[LDA] monoclinic Mn2V2O7 [C2/m, monoclinic]: lattice constant a = 6.116 Å, lattice constant b = 8.502 Å, lattice constant c = 4.968 Å, density = 4.240 g/cm³, mean distance to the nearest neighbour = 1.786 Å, β of the conventional cell = 101.0 °; vs expt.: a = 6.713, b = 8.725, c = 4.969 Å (beta, monoclinic, diffraction, on the paper's own axes), density 3.8 g/cm³ (thortveitite type, X-ray)
[MACE-MPA-0 (machine-learned potential)] rhombohedral ordered Ge0.25Si0.75 [R3m, rhombohedral], neutral germanium interstitial (Ge_i), under +1% of biaxial strain in the (0001) plane ({111} on the underlying cubic axes), 52-atom cell, Si-rich: defect formation energy = 2.99 eV
[PBE] Y2AsPO8 [I-4m2]: longitudinal speed of sound in a polycrystal = 6.731 km/s, transverse speed of sound in a polycrystal = 3.532 km/s, elastic Debye temperature = 501.2 K
[r²SCAN] trigonal ordered In0.5Ga0.5As [P3m1, trigonal], (11-20) surface, 8.3 Å film: ionization energy = 5.38 eV
[PBEsol] monoclinic PbSi2Ge3 [Cm, monoclinic], aluminum dopant on a silicon site (AlSi) (site 2 of 4), 25% Al: lattice constant a = 21.68 Å, lattice constant b = 4.044 Å, lattice constant c = 7.145 Å, mean distance from the doped site to its 4 nearest neighbours = 2.481 Å, change in volume per atom = 1.137 %
[PBE+D3(BJ)] monoclinic Mo3ReS5Te3 [Cm, monoclinic], nanosheet, 2 layers: density of states within about 0.2 eV of the Fermi level = 0.368 states/eV per atom
[r²SCAN] tetragonal SrSnP [P4/nmm, tetragonal], (100) surface, 4.3 Å film (remark: doubtful: it includes the strain energy of another functional's geometry): surface energy = 0.73 J/m2
[rSCAN] RbBr, (001) film, about 10 Å thick, with Cs for the outermost Rb: electron affinity = 0.85 eV
[PBE0@PBE] α-cristobalite SiO2 [P41212], neutral Si vacancy, 24-atom cell: calculated widest gap near the Fermi level = 3.721 eV, calculated gap between filled and empty levels = 2.877 eV, net spin moment of the cell = 4 μB, largest spin moment on one atom = 0.566 μB; vs expt.: undoped SiO2 (amorphous, fused silica): band gap 9.0 eV (298 K)
[PBE] rock-salt TiN [Fm-3m], (001) surface, 19.1 Å film: mean distance to the nearest neighbour = 2.089 Å, distance between the film's outermost nuclei = 17.12 Å, shortest distance between two atoms = 1.988 Å
[PBE] orthorhombic Ti2CSi [Pmm2, orthorhombic], neutral titanium vacancy (VTi) (12-fold site), under +0.8% of biaxial strain in the (001) plane (on the ordered crystal's own axes), 32-atom cell: density of states within about 0.4 eV of the Fermi level = 0.643 states/eV per atom
[PBE] BAlSb2 [P-4m2]: calculated gap between filled and empty levels = 0.000 eV
[PBE] monoclinic Au3CuSn4 [C2/m, monoclinic]: energy of formation = -0.15 eV/atom
[PBEsol] monoclinic Hg4S2SeTe [Cm, monoclinic], (010) surface, 6.5 Å film: electron affinity = 4.53 eV
[PBE] Ga2MoO6 [P42/mnm], Hg substituting for Ga, 1 in 8 (remark: doubtful): net spin moment of the cell = 0.300 μB, largest spin moment on one atom = 0.037 μB
[r²SCAN] orthorhombic CoNiSi2 [Pmc2_1, orthorhombic]: density of states within about 0.4 eV of the Fermi level = 0.301 states/eV per atom